Task: estimate the PET-OMat-S (machine-learned potential) result for MgGeN2 [P3m1].
Answer: single-crystal elastic constant C44 56.90 GPa

Task: estimate the PET-MAD-S 1.6 (machine-learned potential) result for Pb2SnSSe2 [P3m1] (remark: doubtful: the cell is unstable against strain in DFT).
Answer: single-crystal elastic constant C44 37.57 GPa, ν_H 0.295, aggregate compressional wave velocity V_P 3.376 km s⁻¹, v_t (polycrystal) 1.819 km s⁻¹ and Θ_D (elastic) 199.2 K

Task: estimate the PET-OMat-S+D3(BJ) (machine-learned potential) result for LaNbN2Cl2 [R3m].
Answer: single-crystal elastic constant C44 12.58 GPa and ν_H 0.357

Task: estimate the MACE-MPA-0 (machine-learned potential) result for Zn2SO [P4/mmm].
Answer: single-crystal elastic constant C44 45.82 GPa, ν_H 0.279, aggregate compressional wave velocity V_P 5.371 km s⁻¹, v_t (polycrystal) 2.972 km s⁻¹ and Θ_D (elastic) 417.3 K

Q: What does SevenNet-l3i5 (machine-learned potential) give for Ru4Co3 [R-3m]?
A: The single-crystal elastic constant C44 is 67.52 GPa, the ν_H is 0.341, the aggregate compressional wave velocity V_P is 5.927 km s⁻¹, the v_t (polycrystal) is 2.913 km s⁻¹ and the Θ_D (elastic) is 417.3 K.

Q: What does rigid-ion Morse (force field) give for LiNbO3-type MgSiO3?
A: The single-crystal elastic constant C44 is 77.34 GPa, the ν_H is 0.305, the aggregate compressional wave velocity V_P is 9.423 km s⁻¹, the v_t (polycrystal) is 4.991 km s⁻¹ and the Θ_D (elastic) is 801.5 K.
In experiments on MgSiO3 (Pbca), the Debye temperature is 732 K (single crystal, from elastic constants, mean sound speed from measured single-crystal elastic constants). In experiments on MgSiO3 (orthorhombic), the Poisson's ratio is 0.216 (single crystal, 298 K, Hill average from single-crystal elastic constants, Brillouin scattering). In experiments on MgSiO3 (perovskite, Pnma), the longitudinal speed of sound is 11.04 km/s (298 K, Brillouin scattering) and the transverse speed of sound is 6.49 km/s (298 K, ultrasonic).

Q: What does MACE-MPA-0 (machine-learned potential) give for Sn3Ge3N8 [P-6]?
A: The single-crystal elastic constant C44 is 38.69 GPa.

Q: What does SevenNet-l3i5 (machine-learned potential) give for Sc2ZnGeO6 [R3]?
A: The single-crystal elastic constant C44 is 56.91 GPa and the ν_H is 0.259.

Q: What does PET-MAD-S 1.6 (machine-learned potential) give for ordered CuS0.5Se0.5 [P3m1]?
A: The single-crystal elastic constant C44 is 14.23 GPa.

Task: estimate the PBEsol result for Ca2MgP2O8 [R-3m].
Answer: single-crystal elastic constant C44 7.44 GPa, frequency of the highest optical mode at Γ in the computed cell 1149 cm-1 and ν_H 0.400

Task: estimate the PET-OMAD-S (machine-learned potential) result for ordered MgSn0.5Si0.5N2 [I-4].
Answer: single-crystal elastic constant C44 113.1 GPa

Q: What does PET-OMat-S (machine-learned potential) give for TaMoN2 [P-6]?
A: The single-crystal elastic constant C44 is 142.1 GPa and the ν_H is 0.318.

Task: estimate the PET-MAD-S 1.6 (machine-learned potential) result for Th2Al [I4/mcm].
Answer: single-crystal elastic constant C44 27.73 GPa, ν_H 0.310, aggregate compressional wave velocity V_P 3.041 km s⁻¹, v_t (polycrystal) 1.595 km s⁻¹ and Θ_D (elastic) 174.3 K

Q: What does LDA give for Y4AsPS3 [P-6m2]?
A: The single-crystal elastic constant C44 is 30.79 GPa, the frequency of the highest optical mode at Γ in the computed cell is 376.4 cm-1, the energy of mixing ΔE_mix (reference states: Y4P2S3 and Y4As2S3, both in space group P-6m2) is 5.084 meV/atom, the ν_H is 0.305, the aggregate compressional wave velocity V_P is 5.245 km s⁻¹ and the v_t (polycrystal) is 2.780 km s⁻¹.

Task: estimate the PET-MAD-S 1.6+D3(BJ) (machine-learned potential) result for ordered Ga0.2Al0.8Sb [R3m].
Answer: single-crystal elastic constant C44 23.50 GPa, ν_H 0.282, Vickers hardness (empirical model) 4.028 GPa, aggregate compressional wave velocity V_P 4.413 km s⁻¹, v_t (polycrystal) 2.432 km s⁻¹ and Θ_D (elastic) 262.8 K

Q: What does SevenNet-0 (machine-learned potential) give for TiCoCuAl [P4mm]?
A: The single-crystal elastic constant C44 is 71.05 GPa and the ν_H is 0.379.